First-principles data

compound	symmetry	case	theory	remark	result	experiment
zirconium titanium oxide ZrTiO$_{4}$	P2$_{1}$/m	-	r2SCAN	-	calculated E$_{gap}$ 3.27 eV	ZrTiO4 (alloy, Pbcn): band gap 3.65 eV (diffuse reflectance at room temperature)
AgLiClBr	P4/mmm	(100) biaxial strain, ε = +1.2%	PBE	-	lattice parameter c 5.674 angstrom; mass per unit volume 4.308 g/cm³; mean nearest-neighbour (NN) spacing 2.796 angstrom; min. Li–1NN distance 2.796 angstrom; maximum first-shell Li–neighbour separation r$_{max}$ 2.837 angstrom; (100) out-of-plane strain -1.269 %	-
Al$_{4}$P$_{3}$As	R3m	+1.5% shear, axes [0001] and [11-20]	r2SCAN	doubtful	electron band mass 0.33 mₑ	-
tin silicide SnSi$_{2}$	P3m1	-	SCAN	-	density of states N(E) averaged over approximately E$_{F}$ ± 0.4 eV 0.115 states/eV per atom	-
SnSi$_{4}$C$_{5}$	P3m1	(0001) biaxial strain, ε = -2.4%	GFN1-xTB (tight binding)	without LO-TO splitting	top zone-centre optical mode 890 cm-1	-
scandium yttrium nitride Sc$_{2}$YN$_{3}$	I4/mmm	-	PET-OMAD-S (machine-learned potential)	-	ΔE$_{f}$ -1.96 eV/atom	-
KCuH3	I4/mcm	-	PET-OMat-S+D3(BJ) (machine-learned potential)	doubtful: the cells may differ in a second way, such as a distortion that only some of them made, so their differences needn't come from the stated change; without LO-TO splitting	top zone-centre optical mode 1527 cm-1	-
Ca2ScVO6	I4/m	-	PBEsol	-	unit-cell parameter a 5.380 angstrom; lattice parameter c 7.837 angstrom; mass per unit volume 3.984 g/cm³; mean nearest-neighbour (NN) spacing 1.996 angstrom	-